Q: What does PET-MAD-S 1.6 (machine-learned potential) give for Al2PAs (space group P3m1, trigonal) (-3% uniaxial deformation along [0001])?
A: The average volume per atom is 21.3 Å³/atom.

Task: estimate the GGA-PBE result for Ta2O5 (space group Cmmm).
Answer: average volume per atom 14.1 Å³/atom
In the lab, Ta2O5 (Pmmm) shows a volume of 12.73 Å³/atom (diffraction).

Task: estimate the GGA-PBE result for wurtzite CdS (space group P63mc) (-0.8% biaxial strain in the (0001) plane).
Answer: average volume per atom 25.9 Å³/atom
In the lab, unstrained CdS (P63mc) shows a volume of 25.12 Å³/atom (diffraction).

Task: estimate the LDA result for InGaN2 (space group P3m1) (P3m1 order with 25% unlike pairs).
Answer: average volume per atom 13.1 Å³/atom

Q: What does RPBE give for WC-type NbN (space group P-6m2, hexagonal)?
A: The average volume per atom is 11.1 Å³/atom.
As measured, it has a volume of 10.44 Å³/atom (diffraction).

Q: What does GGA-PBE give for VCrMo2N4 (space group P-3m1, trigonal) (remark: doubtful)?
A: The average volume per atom is 9.3 Å³/atom.

Task: estimate the GFN1-xTB (tight binding) result for GeSi2N4 (space group Pm, monoclinic) (-1% uniaxial deformation along [010]).
Answer: average volume per atom 11.7 Å³/atom

Q: What does GGA-PBEsol give for KNaTa2S6 (space group P4/mmm, tetragonal) (2 GPa)?
A: The average volume per atom is 21.6 Å³/atom.

Task: estimate the CHGNet 0.3.0 (machine-learned potential) result for ScGa2AlO6 (space group R3, rhombohedral) ((0001) biaxial strain, ε = -2%).
Answer: average volume per atom 9.9 Å³/atom

Q: What does GGA-PBEsol give for YAgSTe (space group Pmm2, orthorhombic)?
A: The average volume per atom is 24.5 Å³/atom.

Q: What does GGA-PBE give for W2Mo (space group P-3m1)?
A: The average volume per atom is 15.9 Å³/atom.

Task: estimate the GGA-PBE result for GeSi2O6 (space group C222) (at 2 GPa).
Answer: average volume per atom 14.6 Å³/atom

Q: What does r2SCAN+rVV10 give for NaBi2 (space group Fd-3m, cubic)?
A: The average volume per atom is 34.0 Å³/atom.

Q: What does MACE-MPA-0 (machine-learned potential) give for MgZn3O4 (space group P3m1) (+0.5% biaxial strain in the (11-20) plane)?
A: The average volume per atom is 12.4 Å³/atom.

Task: estimate the MACE-MPA-0 (machine-learned potential) result for LaScY2O6 (space group P3m1, trigonal).
Answer: average volume per atom 13.9 Å³/atom

Task: estimate the GGA-PBEsol result for Fe3C (space group Pnma).
Answer: average volume per atom 9.1 Å³/atom
In the lab, it shows a volume of 9.71 Å³/atom (diffraction).